Mg4S2SeTe in #8 was studied in r²SCAN, where its cell volume per atom equals 21 Å^3/atom. As measured, Si3N4 (P31c) has a volume of 10.49 Å³/atom (diffraction). Within PET-OMat-S+D3(BJ) (machine-learned potential), alpha-silicon nitride is found to have a cell volume per atom of 10 Å^3/atom. strontium gold copper germanide (SrAuCuGe2) in #119 (+1.5% biaxial strain in the (001) plane) was studied in LDA, where its cell volume per atom equals 19 Å^3/atom. Cs3HF2 in P-3m1 was studied in rev-vdW-DF2, where its cell volume per atom equals 29 Å^3/atom. Within PET-MAD-S 1.6+D3(BJ) (machine-learned potential), Bi2STeCl2 in P3m1 (-1% uniaxial strain along [0001]) is found to have a cell volume per atom of 30 Å^3/atom. MgCdGe2As4 in I-4 was studied in PBEsol, where its cell volume per atom equals 25 Å^3/atom. Within HSE06, scandium aluminum nitride (Sc3AlN4) in #65 is found to have a cell volume per atom of 11 Å^3/atom. K2Mg3SiP4 in #21 was studied in r²SCAN, where its cell volume per atom equals 24 Å^3/atom. Within PBEsol, In8As5Sb3 in R3m is found to have a cell volume per atom of 31 Å^3/atom. Within HSEsol, CrAs2 (chromium diarsenide) in #12 (+4.5% uniaxial strain along [001]) is found to have a cell volume per atom of 15 Å^3/atom. Measurements on TiRu (Pm-3m) find a volume of 14.47 Å³/atom (diffraction). Within LDA, B2 TiRu in Pm-3m is found to have a cell volume per atom of 14 Å^3/atom. Within HSE06, Au2Cu2SnBi in I4mm is found to have a cell volume per atom of 19 Å^3/atom. titanium indium nitride (Ti3InN) in #221 was studied in LAK, where its cell volume per atom equals 15 Å^3/atom. Within HISS, InGaSeS in #6 is found to have a cell volume per atom of 30 Å^3/atom. Within PET-OMat-S (machine-learned potential), tantalum niobium carbide (Ta2NbC3) in #129 is found to have a cell volume per atom of 11 Å^3/atom. Ba2Pb2P2O in #139 was studied in GAM, where its cell volume per atom equals 30 Å^3/atom. When HfIr3 (Pm-3m) is measured, the volume is 15.13 Å³/atom (diffraction). Within TM, intermetallic HfIr3 in #221 is found to have a cell volume per atom of 15 Å^3/atom. LuIn2Te2S2 in #8 was studied in r2SCAN+SOC, where its cell volume per atom equals 28 Å^3/atom. Within MACE-MPA-0 (machine-learned potential), intermetallic IrCu2Ga in #123 is found to have a cell volume per atom of 13 Å^3/atom. ZnCdSn2P3As in #1 (+1% biaxial strain in the (001) plane) was studied in MACE-MPA-0 (machine-learned potential), where its cell volume per atom equals 26 Å^3/atom. CdSnPSb in #24 was studied in r²SCAN, where its cell volume per atom equals 30 Å^3/atom. magnesium mercury selenide (MgHgSe2) in #122 was studied in r²SCAN, where its cell volume per atom equals 28 Å^3/atom. Within HSE06, zirconium cobalt phosphide (ZrCo2P2) in #164 (at 3 GPa) is found to have a cell volume per atom of 13 Å^3/atom. Within r²SCAN, Al3PAs2 in #156 (+2% uniaxial strain along [1-100]) is found to have a cell volume per atom of 22 Å^3/atom.